Computed values

Measurements on YIn3 (Pm-3m) at ambient pressure find a band gap of 0 eV (a metal, no gap). Within DFT-r2SCAN, AuCu3-type YIn3 (Pm-3m) (at 6 GPa) is found to have a calculated band gap of 0.00 eV.

Within RPBE, WMoSi (F-43m) (on the lattice of WRuSi) is found to have a calculated band gap of 0.00 eV.

Measurements on Na3Sb (hexagonal, P63/mmc) find a band gap of 1.1 eV (n-type photocathode). hexagonal Na3Sb (+2% (0001) biaxial strain) was studied in GW (G₀W₀@PBE), where its calculated band gap equals 0.86 eV.

Within HSE06@PBE, HgBe2S3 (P3m1) is found to have a calculated band gap of 2.16 eV.

Within HSE06@PBE, cubic HgF2 is found to have a calculated band gap of 2.97 eV.

When ZnSe (F-43m) is measured, the band gap is 2.7 eV (p-type). Within HSE06@PBE, zinc selenide (ZnSe) is found to have a calculated band gap of 2.29 eV.

Within GW (G₀W₀@PBE), ordered Ge0.25Si0.75 (P3m1) (-3% (0001) biaxial strain) is found to have a calculated band gap of 0.75 eV.

potassium sodium telluride (KNaTe) (P4/nmm) was studied in DFT-r2SCAN, where its calculated band gap equals 2.61 eV.

Experimentally, BeO (P63mc) has a band gap of 10.5 eV (wurtzite, approximate value). wurtzite BeO (P63mc) was studied in HSE06@PBE, where its calculated band gap equals 9.51 eV.

α-quartz BeF2 (P3121) was studied in DFT (LDA), where its calculated band gap equals 8.04 eV.

In the lab, YSi2 (phase not stated) shows a band gap of 0 eV (metallic, no gap). Within DFT-PBEsol, yttrium silicide (YSi2) (P6/mmm) is found to have a calculated band gap of 0.00 eV.

Within HSE06@PBE, calcite-type MgCO3 is found to have a calculated band gap of 7.19 eV.

Within PBEsol0, antifluorite Rb2S is found to have a calculated band gap of 3.58 eV.

Experiment gives H2CdO2 (P-3m1) a band gap of 4.45 eV (nanostructure, 40 nm, optical absorption). H2CdO2 (P-3m1) (-2.4% (0001) biaxial strain) was studied in DFT (LDA), where its calculated band gap equals 1.67 eV.

Experiment gives unstrained ZnTe (cubic, F-43m) a band gap of 2.2 eV (298 K). zinc telluride (ZnTe) ((110) in-plane biaxial strain of -1.5%, no out-of-plane cell relaxation) was studied in RPBE, where its calculated band gap equals 1.62 eV.

Within GW (G₀W₀@LDA), Al3AsSb2 (P3m1) (uniaxial strain ε = +3% along [0001]) is found to have a calculated band gap of 0.70 eV.

In the lab, unstrained Sn (I41/amd) shows a band gap of 0 eV (a metal, no gap). beta-Sn (I41/amd) ((001) in-plane biaxial strain of +4.5%, no out-of-plane cell relaxation) was studied in DFT-PBE, where its calculated band gap equals 0.00 eV.

Experiment gives AlN (adamantine, P63mc) at ambient pressure a band gap of 6.2 eV (300 K). Within GW (G₀W₀@PBE), aluminum nitride (AlN) (P = 10 GPa) is found to have a calculated band gap of 6.24 eV.

Experiment gives ZnO (phase not stated) a band gap of 3.37 eV (intrinsic ZnO). Within HSE06@PBE, rock-salt ZnO (Fm-3m) is found to have a calculated band gap of 2.72 eV.

Measurements on MgO (Fm-3m) find a band gap of 7.77 eV (rocksalt, 300 K). Within WC, MgO (Fm-3m) is found to have a calculated band gap of 4.63 eV.

When Pt (Fm-3m) is measured, the band gap is 0 eV (a metal, no gap). Within MS2, Pt (Fm-3m) is found to have a calculated band gap of 0.00 eV.

Experimentally, CaSe (Fm-3m) has a band gap of 3.85 eV. Within HSE06@PBE, rock-salt CaSe is found to have a calculated band gap of 3.07 eV.

Within DFT-r2SCAN, yttrium magnesium germanide (YMgGe) (P63/mmc) (with the lattice vectors of YAuGe) is found to have a calculated band gap of 0.00 eV.

rock-salt MgS (shear strain of +1.5% between the [110] and [001] directions) was studied in DFT-PBE, where its calculated band gap equals 2.70 eV.

Measurements on unstrained PtAl2 (Fm-3m) find a band gap of 0 eV (a metal, no gap). fluorite-type PtAl2 (Fm-3m) (on the lattice of PtGa2) was studied in DFT-r2SCAN, where its calculated band gap equals 0.00 eV.

NbIn3 intermetallic (Fm-3m) was studied in DFT-PBEsol, where its calculated band gap equals 0.00 eV.

Experiment gives MgSe (zinc blende, F-43m) a band gap of 4.05 eV (300 K). B1 MgSe was studied in GW (G₀W₀@PBE), where its calculated band gap equals 2.97 eV.

As measured, CdTe (sphalerite, F-43m) at ambient pressure has a band gap of 1.5 eV (at Γ). zinc-blende CdTe (F-43m) (at 2 GPa) was studied in GW (G₀W₀@PBEsol), where its calculated band gap equals 1.55 eV.

calcium magnesium arsenide (CaMg2As2) (P-3m1) was studied in r2SCAN+D4, where its calculated band gap equals 1.65 eV.

FeS2 (Pa-3) (on the lattice of RuS2) was studied in DFT-HSE06 (remark: doubtful), where its calculated band gap equals 2.17 eV.

Experiment gives unstrained Ta2C (P-3m1) a band gap of 0 eV (a metal, no gap). Within DFT-PBE, α-Ta2C (uniaxial strain ε = +2% along [0001]) is found to have a calculated band gap of 0.00 eV.

Experimentally, SnMgO3 (phase not stated) has an optical gap of 3.38 eV (film, direct allowed, spray-deposited from 1:1 Mg:Sn solution, annealed at 500 C, Tauc plot). Within DFT-PBEsol, ilmenite-type SnMgO3 (R-3) is found to have a calculated band gap of 2.71 eV.